Computed values

## BeCl2 (Fm-3m)
PBE+D3(BJ) results
V/N: 17.4 Å3/atom
measured: BeCl2 (Ibam): volume = 22.58 Å³/atom (diffraction)

## Lu2CoRu5B4 (Cmmm)
PET-OMAD-S (machine-learned potential) results
V/N: 12.3 Å3/atom

## GaAl₂BN₄ (P3m1), at a pressure of 3 GPa
MACE-MPA-0 (machine-learned potential) results
V/N: 9.6 Å3/atom

## CoPt₃GeSi₃ (Pm), +0.75% axial strain in the [100] direction
PBE results
V/N: 14.8 Å3/atom

## β-LiAl (Fd-3m)
AM05 results
V/N: 15.8 Å3/atom

## Ca₃Mg₃N₄ (P2/m)
r²SCAN results
V/N: 15.8 Å3/atom

## CsCl-type MnHg
PBE results
remark: not the ground state
V/N: 18.4 Å3/atom
measured: volume = 18.21 Å³/atom (diffraction)

## Sb₂Ba₂CuO₆ (I4/mmm)
MACE-MPA-0 (machine-learned potential) results
V/N: 17.2 Å3/atom

## AlGa₂P₃ (Cc)
PET-OMAD-S (machine-learned potential) results
V/N: 20.2 Å3/atom

## NbMoB₄ (Pmmm)
MACE-MPA-0 (machine-learned potential) results
V/N: 9.1 Å3/atom

## Ga₂PSb (P-4m2), +1.5% isotropic strain within the (001) plane
LDA results
V/N: 24.0 Å3/atom

## rocksalt scandium mononitride (Fm-3m)
PBE+SOC results
V/N: 11.5 Å3/atom
measured: volume = 10.94 Å³/atom (diffraction)

## GeSc₂SeTe₃ (Imm2), +3% isotropic strain within the (100) plane
PBE results
V/N: 29.6 Å3/atom

## Cu3Au-type AuAg₃
PBE results
V/N: 17.8 Å3/atom

## B₂NP (C2/m)
PET-OMat-S+D3(BJ) (machine-learned potential) results
V/N: 11.7 Å3/atom

## CuZnSe₂ (R3m), +2% isotropic strain within the (0001) plane
PBE results
V/N: 22.7 Å3/atom

## SnSTe (P3m1), +1% axial strain in the [0001] direction
r2SCAN+D3(BJ) results
V/N: 27.5 Å3/atom

## Ta₂GaC MAX phase (P6₃/mmc), +1% axial strain in the [0001] direction
AM05 results
V/N: 14.0 Å3/atom

## orthorhombic nickel germanide, +1% isotropic strain within the (001) plane
PBEsol results
V/N: 13.2 Å3/atom
measured: unstrained NiGe (Pnma): volume = 13.40 Å³/atom (diffraction)

## Bi₂SbGaTe₆ (Cm), +1% isotropic strain within the (100) plane
rev-vdW-DF2 results
V/N: 32.8 Å3/atom

## InGaAlN₃ (Imm2)
LDA results
V/N: 9.9 Å3/atom

## Sc2In3AlN6 (Cm)
PBE results
V/N: 11.8 Å3/atom

## TaNbP2 (Imm2), +0.5% biaxial strain in the (001) plane
r²SCAN results
V/N: 15.9 Å3/atom

## CaPb₃ (Pm-3m)
PET-OMat-S (machine-learned potential) results
V/N: 30.6 Å3/atom
measured: volume = 29.25 Å³/atom (diffraction)

## Sc₃GaO₆ (R3), +1.2% axial strain in the [1-100] direction
LDA results
V/N: 10.8 Å3/atom

## SiGe₅N₈ (Pm), +1% isotropic strain within the (001) plane
PBE results
V/N: 12.6 Å3/atom

## MnFe (P-6m2)
SCAN results
V/N: 10.1 Å3/atom

## GeSi₅N₈ (I-4), -0.8% isotropic strain within the (001) plane
GFN1-xTB (tight binding) results
V/N: 10.6 Å3/atom

## CuAgInSn (P3m1)
LDA results
V/N: 20.1 Å3/atom

## SrMg₂Sb₂ (P-3m1)
PET-OMat-S (machine-learned potential) results
V/N: 30.8 Å3/atom
measured: volume = 29.96 Å³/atom (diffraction)

## Al₄Ga₃N₅As₂ (R3m)
PBEsol results
V/N: 13.4 Å3/atom

## ScAl3N4 (Pm-3m), at 8 GPa
MACE-MPA-0+D3(BJ) (machine-learned potential) results
V/N: 8.9 Å3/atom